ζ′-Au5Sn, (10-10)-oriented surface, 8.8 Å film / optPBE-vdW / computed VBM–CBM gap: 0.00 eV; vs measured: bulk Au5Sn (R32): band gap = 0 eV (a metal, no gap)
tetragonal YbRh2Si2 [I4/mmm, No. 139], Si_Rh× defect, 25-atom cell / HSE06 / DOS near E_F (about ±0.4 eV): 0.360 states/eV per atom
FeB [Cmcm] / PBEsol / lattice parameter a: 2.833 Å / lattice parameter b: 7.387 Å / unit-cell parameter c: 2.953 Å; vs measured: a = 2.951, b = 7.564, c = 2.953 Å (powder, X-ray diffraction, on the paper's own axes)
TiCu2Al [P4mm], neutral Ti vacancy (site 2 of 3), 48-atom cell / PBEsol / DOS near E_F (about ±0.4 eV): 0.594 states/eV per atom
ScFeCo2C [P4/mmm], Ni substituting for Co, 1 in 12 / r2SCAN (remark: doubtful) / DOS near E_F (about ±0.4 eV): 0.495 states/eV per atom / spin polarization around the Fermi energy: -12.82 % / total spin magnetic moment of the cell: 9.104 Bohr magnetons / highest spin magnetic moment among all atomic sites: 1.744 Bohr magnetons
orthorhombic NiSi [Pmmn, No. 59], Bi_Si defect, 1 in 16 / PBEsol / energy of substitution: 3.60 eV
rhombohedral MgTe [R-3m, No. 166], sheet, 4 layers / r2SCAN+D4 / VBM depth below vacuum: 5.82 eV
trigonal InAl3P2Sb2 [P3m1, No. 156], Sb_In× defect, 32-atom cell / HSE06 / computed largest gap near E_F: 0.386 eV / computed highest occupied to lowest unoccupied eigenvalue gap: 0.386 eV
orthorhombic MgHgS2 [Pmc2_1, No. 26], Vac_S× defect (site 2 of 2), 32-atom cell / HSE06 / computed largest gap near E_F: 2.584 eV / computed highest occupied to lowest unoccupied eigenvalue gap: 2.584 eV
monoclinic RbTaP2O8 [C2/m, No. 12], Vac_P× defect, 36-atom cell, from the pure elements / r2SCAN / defect formation enthalpy ΔH_f: 12.36 eV
rhombohedral SrNiCu2 [R3m, No. 160], Vac_Sr× defect, 32-atom cell, from the pure elements / PET-MAD-S 1.6 (machine-learned potential) / defect formation enthalpy ΔH_f: 2.90 eV
Zn8SSe7 [P3m1], Cl substituting for Se (site 3 of 7), 1 in 21 / r2SCAN+SOC (remark: doubtful: it includes the strain energy of another functional's geometry) / energy of substitution: 1.58 eV
Fe3Si [Fm-3m] / PBEsol / lattice parameter a: 5.528 Å; vs measured: a = 5.64 Å
tetragonal MgSc3Pd2 [P4/mmm, No. 123], (110)-oriented surface, 7.1 Å film / HSE06 / computed VBM–CBM gap: 0.00 eV
triclinic HfW3C4 [P-1, No. 2], Nb_W defect (site 2 of 2), 1 in 12 / r2SCAN+SOC (remark: doubtful: it includes the strain energy of another functional's geometry) / energy of substitution: -2.17 eV
tetragonal SmPtSi [I4_1md, No. 109] / MACE-MPA-0 (machine-learned potential) / cell volume per atom: 21.2 Å^3/atom
monoclinic Zr2TiS4Se2 [Cm, No. 8], Vac_S× defect (site 4 of 4), 36-atom cell / LDA / total spin magnetic moment of the cell: 0.000 Bohr magnetons / highest spin magnetic moment among all atomic sites: 0.000 Bohr magnetons
SrNiGe2 [Cmmm], (100) surface, 10.3 Å film / HSEsol / DOS near E_F (about ±0.2 eV): 0.367 states/eV per atom
monoclinic SrPb2O2Cl2 [C2/m, No. 12], Pb_Sr× defect, 28-atom cell / r2SCAN+rVV10 / average outward relaxation of the first-neighbor shell around the defect: 0.023 Å / maximum displacement of a host atom from its unrelaxed position: 0.052 Å
hexagonal Ag3Al [P-6m2, No. 187] / PET-OMat-S (machine-learned potential) / ΔH_f: -0.05 eV per atom
hexagonal BaCaGa2Si2 [P6_3/mmc, No. 194], Vac_Ca× defect, 36-atom cell, from the pure elements / r2SCAN / defect formation enthalpy ΔH_f: 2.68 eV
Ba3Sc2Bi4 [C2/m], (010) surface, 9.9 Å film / HSEsol (remark: doubtful: the k-mesh, or the interpolation on it, may be too coarse) / electron affinity (EA): 2.95 eV
hexagonal Hf3Rh2PdAl3 [P-62m, No. 189] / PBEsol / B_0: 160 GPa
monoclinic SnHfSi2O7 [C2, No. 5], B_Si defect, 16.7% B / HSE06 / computed largest gap near E_F: 1.933 eV / computed highest occupied to lowest unoccupied eigenvalue gap: 1.512 eV / total spin magnetic moment of the cell: 1 Bohr magnetons / highest spin magnetic moment among all atomic sites: 0.234 Bohr magnetons